DFT results

[PBEsol] bcc iron (space group Im-3m): second-order elastic constant C12 = 169.6 GPa, second-order elastic constant C44 = 131.6 GPa, maximum site-projected spin moment = 2.124 μB, polycrystalline Poisson's ratio ν (Hill average) = 0.294, aggregate compressional wave velocity VP = 6.513 km s⁻¹, shear sound speed (polycrystalline) = 3.518 km s⁻¹ [observed: C12 = 141 GPa (α, bcc, single crystal, 298 K), C44 = 117 GPa (single crystal, 298 K), ordered moment = 2.2 μB (bcc, for Fe, 0 K, neutron diffraction), Poisson's ratio = 0.293 (293 K, soft), longitudinal speed of sound = 5900 m/s (typical value), transverse speed of sound = 3.24 km/s (polycrystal, 295 K)]
[PBEsol] cubic barium chloride: unit-cell edge length a = 7.240 Å, density = 3.644 g cm⁻³, avg. NN distance rNN = 3.135 Å, d_min(Cl–first shell) = 3.135 Å, longest Cl bond length in the first coordination shell = 3.135 Å [observed: a = 7.34 Å (diffraction); BaCl2 (Pnma): density = 3.89 g/cm³ (298 K)]